We ran DFT-r2SCAN on TiZrBa2O6 [Fm-3m] (remark: doubtful: it includes the strain energy of another functional's geometry) and found that its heat of formation is -3.5 eV/atom.
When ZrHfCo4Si4 [P4/mmm] (uniaxial [110] strain of +1.2%) is calculated with PET-OMat-S (machine-learned potential), the volume per atom is 14 Å3/atom.
When bcc cobalt metal is calculated with DFT-PBE, the volume per atom is 11 Å3/atom. In experiments on Co (Fm-3m), the volume is 11.13 Å³/atom (diffraction).
When zinc monoxide is calculated with LDA (VWN), the theoretical Eg is 0.8 eV. Experiment gives it a band gap of 3.37 eV (powder, 10 K, photoluminescence).